{"formula": "Ag2 S1 Se3 Si1 Zn1", "sg": "#8", "case": "biaxially strained by -2.4% in the (100) plane", "xc": "HSE", "remark": "without LO-TO splitting", "highest phonon wavenumber at q = 0 (without LO–TO splitting) [cm⁻¹]": 492}
{"formula": "rock-salt SrO", "sg": "#225", "case": "sheared by +3.6% between the [001] and [110] axes", "xc": "rigid-ion Morse (force field)", "remark": "without LO-TO splitting", "highest phonon wavenumber at q = 0 (without LO–TO splitting) [cm⁻¹]": 303, "measured": "unstrained SrO (Fm-3m): highest zone-centre phonon 227 cm⁻¹ (infrared dielectric response)"}
{"formula": "Bi1 In1 S6 Sb2", "sg": "#160", "xc": "rVV10", "remark": "without LO-TO splitting", "highest phonon wavenumber at q = 0 (without LO–TO splitting) [cm⁻¹]": 267}
{"formula": "Bi2 Ge1 Se1 Te3", "sg": "#160", "case": "biaxially strained by +2.4% in the (11-20) plane", "xc": "r2SCAN+rVV10", "remark": "without LO-TO splitting", "highest phonon wavenumber at q = 0 (without LO–TO splitting) [cm⁻¹]": 181}
{"formula": "Hf1 Li2 Zr1", "sg": "#99", "xc": "GGA-PBEsol", "remark": "without LO-TO splitting", "highest phonon wavenumber at q = 0 (without LO–TO splitting) [cm⁻¹]": 342}
{"formula": "SnSi6C", "sg": "P3m1", "xc": "PET-OMat-S (machine-learned potential)", "remark": "without LO-TO splitting", "highest phonon wavenumber at q = 0 (without LO–TO splitting) [cm⁻¹]": 568}
{"formula": "Nb3 Ti2", "sg": "#166", "xc": "GGA-PBEsol", "remark": "without LO-TO splitting", "highest phonon wavenumber at q = 0 (without LO–TO splitting) [cm⁻¹]": 220}
{"formula": "La1 O6 Ra2 Sb1", "sg": "#148", "xc": "GGA-PBEsol", "remark": "without LO-TO splitting", "highest phonon wavenumber at q = 0 (without LO–TO splitting) [cm⁻¹]": 703}
{"formula": "BaNi3", "sg": "R-3m", "case": "+2% uniaxial strain along [0001]", "xc": "GGA-PBEsol", "remark": "without LO-TO splitting", "highest phonon wavenumber at q = 0 (without LO–TO splitting) [cm⁻¹]": 275}
{"formula": "Nb1 Ni1 Ti1", "sg": "#107", "xc": "GGA-PBEsol", "remark": "without LO-TO splitting", "highest phonon wavenumber at q = 0 (without LO–TO splitting) [cm⁻¹]": 277}
{"formula": "Cu2 O3 Si1", "sg": "#36", "xc": "rVV10", "remark": "without LO-TO splitting", "highest phonon wavenumber at q = 0 (without LO–TO splitting) [cm⁻¹]": 1116}
{"formula": "Sc3 Sn1", "sg": "#194", "xc": "r²SCAN", "remark": "without LO-TO splitting", "highest phonon wavenumber at q = 0 (without LO–TO splitting) [cm⁻¹]": 253}
{"formula": "F1 N1 S1", "sg": "#114", "case": "1 GPa", "xc": "PET-MAD-S 1.6+D3(BJ) (machine-learned potential)", "remark": "without LO-TO splitting", "highest phonon wavenumber at q = 0 (without LO–TO splitting) [cm⁻¹]": 1154}
{"formula": "cubic HgTe", "sg": "#216", "case": "biaxially strained by +1% in the (110) plane", "xc": "GGA-PBEsol", "remark": "without LO-TO splitting", "highest phonon wavenumber at q = 0 (without LO–TO splitting) [cm⁻¹]": 107, "measured": "HgTe (zinc blende, F-43m): highest zone-centre phonon 116 cm⁻¹ (film, 1.5 K, resonant Raman scattering)"}
{"formula": "Ge1 Si3", "sg": "#12", "xc": "HSE", "remark": "without LO-TO splitting", "highest phonon wavenumber at q = 0 (without LO–TO splitting) [cm⁻¹]": 510, "measured": "Si0.75Ge0.25 (diamond-type random alloy, Fd-3m): highest zone-centre phonon 502 cm⁻¹ (film, 300 K, Raman scattering)"}
{"formula": "Au1 F1 S1 Sr1", "sg": "#129", "xc": "GGA-PBEsol", "remark": "without LO-TO splitting", "highest phonon wavenumber at q = 0 (without LO–TO splitting) [cm⁻¹]": 301}
{"formula": "rock-salt HfN", "case": "sheared by +5.4% between the [110] and [001] axes", "xc": "SG4", "remark": "without LO-TO splitting", "highest phonon wavenumber at q = 0 (without LO–TO splitting) [cm⁻¹]": 517}
{"formula": "Pb1 Se4 Sr3", "sg": "#123", "case": "biaxially strained by +1% in the (001) plane", "xc": "r²SCAN", "remark": "without LO-TO splitting", "highest phonon wavenumber at q = 0 (without LO–TO splitting) [cm⁻¹]": 161}
{"formula": "Ga4AlPSb4", "sg": "R3m", "xc": "SevenNet-0 (machine-learned potential)", "remark": "without LO-TO splitting", "highest phonon wavenumber at q = 0 (without LO–TO splitting) [cm⁻¹]": 320}
{"formula": "Ga3AlNAs3", "sg": "Pm", "xc": "r²SCAN", "remark": "without LO-TO splitting", "highest phonon wavenumber at q = 0 (without LO–TO splitting) [cm⁻¹]": 517}
{"formula": "GaAl3N2As2", "sg": "Cmm2", "xc": "HSE", "remark": "without LO-TO splitting", "highest phonon wavenumber at q = 0 (without LO–TO splitting) [cm⁻¹]": 532}
{"formula": "K2MgGeSe4", "sg": "I-42m", "case": "+2.4% biaxial strain in the (110) plane", "xc": "r²SCAN", "remark": "without LO-TO splitting", "highest phonon wavenumber at q = 0 (without LO–TO splitting) [cm⁻¹]": 299}
{"formula": "Ni3Ge", "sg": "P63/mmc", "xc": "r²SCAN", "remark": "without LO-TO splitting", "highest phonon wavenumber at q = 0 (without LO–TO splitting) [cm⁻¹]": 302}
{"formula": "Al1 Cu1 Pt1 Zr1", "sg": "#216", "xc": "r²SCAN", "remark": "without LO-TO splitting", "highest phonon wavenumber at q = 0 (without LO–TO splitting) [cm⁻¹]": 253}